[rev-vdW-DF2] tetragonal Co2MnGe [I4/mmm, #139]: mean density of states in a window of roughly ±0.4 eV centred on EF = 0.416 states/eV per atom, spin polarization near the Fermi level = 58.02 %, largest local magnetic moment (spin contribution) = 2.985 Bohr magnetons [observed: Co2MnGe (L21, Fm-3m): ordered moment 3.6 μB (for Mn)]
[r²SCAN+D3(BJ)] Sb8Te3 [C2/m], neutral Sb interstitial, 33-atom cell: maximum host-atom displacement = 0.880 Å
[MACE-MPA-0 (machine-learned potential)] IrRu3O8 [Immm]: G_VRH = 78.57 GPa, E_VRH = 212.6 GPa, frequency of the highest optical mode at Γ in the computed cell = 604.3 1/cm, ΔH_mix relative to RuO2 (P42/mnm) and IrO2 (P42/mnm) = -4.811 meV/atom, Poisson's ratio from the Hill-averaged bulk and shear moduli = 0.353, longitudinal wave speed cL in a polycrystal = 6.636 km/s
[r²SCAN+SOC] (0001) hexagonal hafnium digermanide surface [P6_222, #180], 11.6 Å film (remark: doubtful: it includes the strain energy of another functional's geometry): γ_surf = 1.68 J m-2
[vdW-DF2] MnPdTe [R3m], Cd substituting for Mn, 1 in 8: mean density of states in a window of roughly ±0.4 eV centred on EF = 0.375 states/eV per atom, spin polarization near the Fermi level = -18.10 %, net spin magnetic moment per cell = 4.838 Bohr magnetons, largest local magnetic moment (spin contribution) = 4.005 Bohr magnetons
[r²SCAN+D3(BJ)-ATM+SOC] (100) monoclinic In2PSb surface [C2, #5], 4.4 Å film (remark: doubtful: it includes the strain energy of another functional's geometry): γ_surf = 0.53 J m-2
[PBEsol] tetragonal Ag4Au4Pd [I4/mmm, #139]: V/N = 16.5 A^3/atom
[HSE06] Ba3In2O4S2 [I4/mmm], (101) surface, 8.4 Å film: computed electronic band gap = 1.62 eV
[GAM] monoclinic Hf6Te7Se5 [Pm, #6]: mean density of states in a window of roughly ±0.4 eV centred on EF = 0.202 states/eV per atom
[r2SCAN] PtAuCuIn [I-4m2], Mn substituting for Pt, 1 in 8: mean density of states in a window of roughly ±0.4 eV centred on EF = 0.322 states/eV per atom, spin polarization near the Fermi level = -6.19 %, net spin magnetic moment per cell = 3.727 Bohr magnetons, largest local magnetic moment (spin contribution) = 4.053 Bohr magnetons
[PET-OMat-S (machine-learned potential)] Pt2Ni5Ga2 [C2/m]: lowest ω_opt(Γ) (< 0 if imaginary) = 79.71 1/cm
[PBEsol] rhombohedral Al4Ga3N7 [R-3m, #166], zinc-for-aluminum substitution (ZnAl) (site 2 of 2), 6.25% Zn (remark: doubtful): net spin magnetic moment per cell = 0.375 Bohr magnetons, largest local magnetic moment (spin contribution) = 0.061 Bohr magnetons
[HSE06] trigonal Al2GaN3 [P31m, #157], neutral nitrogen vacancy defect (VN) (next to 4 Al), 36-atom cell: computed largest energy gap near the Fermi level = 3.704 eV, computed occupied-unoccupied gap = 0.000 eV [observed: Al2GaN3 (alloy, P63mc): band gap 4.87 eV (film, optical transmittance and reflectance)]
[r²SCAN+rVV10] cubic LiCsSeO4 [F-43m, #216], neutral selenium vacancy defect (VSe), 56-atom cell (remark: doubtful: the cell's symmetry or starting geometry may have kept it from a lower structure): net spin magnetic moment per cell = 6 Bohr magnetons, largest local magnetic moment (spin contribution) = 1.416 Bohr magnetons
[BEEF-vdW] beta-silicon nitride [P6_3/m, #176], chromium-for-silicon substitution (CrSi), 1 in 12: computed largest energy gap near the Fermi level = 1.203 eV, computed occupied-unoccupied gap = 0.854 eV [observed: undoped Si3N4 (amorphous): band gap 5.0 eV (stoichiometric)]
[r2SCAN] (001) tetragonal CoBa2N2 surface [I4/mmm, #139], 6.3 Å film (remark: doubtful): CBM depth below vacuum = 1.49 eV
[HSE06] tetragonal Co3Ir2 [I4/mmm, #139] (remark: doubtful: it includes the strain energy of another functional's geometry): heat of formation = -0.05 eV atom⁻¹
[LDA] Sc3ZrSn2N2 [P3m1]: mean density of states in a window of roughly ±0.4 eV centred on EF = 0.392 states/eV per atom
[PBEsol] Rb2CuTaSe4 [P-1], Zn substituting for Cu, 1 in 4 (remark: doubtful: it relaxed to a cell whose proportions differ from the given one's by over 8%): net spin magnetic moment per cell = 1 Bohr magnetons, largest local magnetic moment (spin contribution) = 0.192 Bohr magnetons
[r2SCAN] (10-10) hexagonal Sn2RuLa6 surface [P-62m, #189], 21.8 Å film: γ_surf = 0.87 J m-2
[PBEsol] tetragonal MnScGe [I4/mmm, #139]: cell parameter a = 3.783 Å, unit cell dimension c = 13.39 Å, density = 5.981 g/cc, nearest-neighbor distance averaged over all atoms = 2.570 Å, shortest nearest-neighbor distance = 2.487 Å
[PBEsol] (11-20) rhombohedral NiRhBa2 surface [R3m, #160], 4.2 Å film: vacuum work function = 2.54 eV
[PET-OMAD-S (machine-learned potential)] Pt3Ag [P-6m2], Au substituting for Ag, 1 in 9: substitution energy = 0.06 eV
[MS-PBEl] (100) marcasite-type nickel diselenide surface [Pnnm, #58], 9.7 Å film: mean density of states in a window of roughly ±0.2 eV centred on EF = 0.739 states/eV per atom